Within r2SCAN, monoclinic K2ZrSe3 (C2/m, monoclinic) is found to have a volume of 35.2 Å3/atom.
orthorhombic lithium orthoniobate (Pmn2_1, orthorhombic) was studied in r²SCAN+rVV10, where its volume equals 11.0 Å3/atom. As measured, Li3NbO4 (C2/m) has a volume of 9.48 Å³/atom (300 K, diffraction).
Within PBE, orthorhombic Ta2RuPd2 (Immm, orthorhombic) is found to have a volume of 16.0 Å3/atom.
Within r²SCAN+rVV10, K3BaSbTe (Pmma) is found to have a volume of 37.5 Å3/atom.